Simulation summary

C$_{12}$H$_{12}$Br$_{4}$CuN$_{2}$ [P-1], at a pressure of 4 GPa | HSE06+D3(BJ) | volume 10.2 Å³/atom; vs experimental value: C12H12Br4CuN2 (P-1) at ambient pressure: volume = 12.62 Å³/atom (120 K, diffraction)
Ta5W3 [R32] | EAM (force field) | volume 17.4 Å³/atom
YPo [P6$_{3}$/mmc] | GGA-PBEsol | volume 30.6 Å³/atom; vs experimental value: YPo (Fm-3m): volume = 30.53 Å³/atom (diffraction)
ZnSbAs [P3m1] | DFT-LDA | volume 20.5 Å³/atom
In5Br4I [C2/m] | PET-MAD-S 1.6 (machine-learned potential) | volume 37.1 Å³/atom
chalcopyrite magnesium germanium arsenide, biaxially strained by +2.4% in the (100) plane | SevenNet-l3i5+D3(BJ) (machine-learned potential) | volume 25.0 Å³/atom
Sr$_{2}$LuNbO$_{6}$ [C2/m] | r²SCAN | volume 13.9 Å³/atom
CdZn$_{3}$GeO$_{6}$ [R3m] | r²SCAN | volume 11.9 Å³/atom